- CsFe12Si16O48 (P1): r²SCAN+U+rVV10 ρ_calc 3.41 g cm⁻³, energy above the convex hull of competing phases 34 meV atom⁻¹
- Ti2SiN4 (Pm): r2SCAN net magnetization 0.0 μB/atom
- BiSc3F6 (Cmcm): r²SCAN+rVV10 average volume per atom 18 Å^3/atom
- Ag2AlSn3Ge3 (P-3m1): r2SCAN average volume per atom 25 Å^3/atom
- Na3V2Mn2H12(211) (P-4): r²SCAN+rVV10 surface energy σ 0.6 J m-2
- Cs2LaF5(101) (Pnma): r2SCAN ionization energy 6.9 eV
- antifluorite dirubidium selenide: LAK average volume per atom 43 Å^3/atom [experiment: volume 42.97 Å³/atom (diffraction)]
- BaMg2Sb2 (P-3m1): HSE06 theoretical direct band gap 2.14 eV
- ThFeCH (P4_2/mmc), j: 0.41, double counting: fixed, bands: r2scan, kelvin: 600: r²SCAN+DMFT at 600 K with J = 0.41 eV and a fixed double counting, paramagnetic theoretical paramagnetic-phase band gap from dynamical mean-field theory 0.0 eV, ratio of the DMFT effective mass to the band mass 1.39, DMFT electronic specific heat coefficient per formula unit 6.6 mJ/(mol K²), maximum persistent local moment μ_loc (one Cartesian component, paramagnetic DMFT) 0.30 μB, highest DMFT-calculated instantaneous local moment along the quantization axis 1.63 μB
- CoPd6AuSe4S4(120) (P-4): PBEsol surface energy σ 0.7 J m-2
- S (R-3): HSE06+D3 formation energy 0.0 eV per atom [experiment: S (monoclinic, P21/c): formation enthalpy 0.3 kJ/mol, or 0.0031 eV/atom (298 K, calorimetry)]
- ordered Sr0.5Ca0.5SiF6 (R-3): HSE06 theoretical E_g 9.9 eV